Computed values

r²SCAN+rVV10 run on CsAgBr2 [P-4m2] finished: volume per atom = 34.0 A^3/atom; vs measured: CsAgBr2 (Cmcm): volume = 33.86 Å³/atom (diffraction)
r2SCAN run on RbAlMo2O8 [P-3m1] finished: net spin moment = 0.00 μB/atom